AsSeI in P21/c
functional: r2SCAN+D3
atomic volume: 30 Å³ per atom
lab value: volume = 30.09 Å³/atom (diffraction)

monoclinic molybdenum oxide dichloride (MoOCl2) in C2/m, no. 12
functional: r2SCAN0
remark: in its own antiferromagnetic order
net spin moment: 0.0 μB per atom

rhombohedral scandium trichloride (ScCl3) in R-3, no. 148
functional: revPBE
remark: it relaxed far from the starting structure
formation energy from the elements: -2.1 eV per atom
lab value: formation enthalpy = -2.397 eV/atom (298 K)

hexagonal Al1 Ni1 Y1 in P-62m, no. 189
functional: rVV10
unit-cell edge length a: 6.977 Å
lattice constant c: 3.936 Å
lab value: a = 7.04, c = 3.84 Å (ZrNiAl type)

orthorhombic LaFeO3 in Pnma
functional: vdW-DF2
atomic volume: 13 Å³ per atom
lab value: volume = 12.14 Å³/atom (275 K, diffraction)

ferroelectric LiNbO3 in R3c
functional: r2SCANh
isotropic shear modulus: 69.2 GPa
polycrystalline Young's modulus E: 174 GPa
ν (polycrystalline): 0.257
stiffness matrix element C11: 212 GPa
stiffness matrix element C12: 63.0 GPa
stiffness matrix element C13: 70.4 GPa
lab value: shear modulus = 68 GPa, Young's modulus = 170 GPa, Poisson's ratio = 0.25, C11 = 203 GPa (single crystal), C12 = 53 GPa (trigonal, single crystal, 298 K), C13 = 75.2 GPa (single crystal)

elemental ruthenium (Ru)
functional: revPBE
stiffness matrix element C33: 620 GPa
stiffness matrix element C44: 180 GPa
stiffness matrix element C66: 187 GPa
lab value: C33 = 640.5 GPa, C44 = 180.6 GPa (hcp, single crystal, 298 K, adiabatic), C66 = 187.4 GPa (hexagonal, single crystal, 298 K)

zinc blende mercury(II) telluride
functional: rev-vdW-DF2
stiffness matrix element C33: 46.0 GPa
stiffness matrix element C44: 18.0 GPa
stiffness matrix element C66: 18.0 GPa
lab value: C44 = 22.2 GPa

orthorhombic antimony sulfide bromide (SbSBr) in Pnma, no. 62
functional: HSE
calculated band-gap energy: 2.5 eV
lab value: optical gap = 2.2 eV (approximate, light absorption)

orthorhombic disilver chromate
functional: HSE
calculated band-gap energy: 2.9 eV
lab value: band gap = 1.74 eV (orthorhombic, powder, UV-vis diffuse reflectance)

rock-salt AgBr in Fm-3m
functional: optB86b-vdW
unit-cell edge length a: 5.750 Å
lab value: a = 5.77 Å (fcc)

3R-zirconium(II) chloride
functional: RPBE
remark: it relaxed far from the starting structure
calculated band-gap energy: 0.9 eV